Simulation summary

Calculations on IrPS (P213) with r2SCAN+rVV10 yield an average volume per atom of 15.1 Å³/atom.

With r2SCAN+rVV10, we obtain for wurtzite InAs (P6_3mc) (temperature: 300, grain: 50) a r2SCAN-BTE phonon thermal conductivity at 300 K, maximised over all directions of 25.26 W/m-K, an average LTC at 300 K excluding isotope scattering, from r2SCAN Boltzmann transport calculations of 24.56 W/m-K, a four-phonon contribution to the total scattering rate of heat-carrying phonons at 300 K (BTE, r2SCAN) of 27.8 %, a phonon mean free path at 50% cumulative lattice thermal conductivity at 300 K (BTE, r2SCAN) of 377.5 nm, a phononic thermal conductivity κph parallel to the crystallographic a axis at 300 K from the BTE at the r2SCAN level of 24.15 W/m-K and a κL along b at 300 K (r2SCAN, phonon BTE) of 24.15 W/m-K. Measurements on InAs (P63mc) find a thermal conductivity of 14 W/(m K) (nanostructure, 70 nm, along c, 295 K, 3-omega on suspended single nanowires).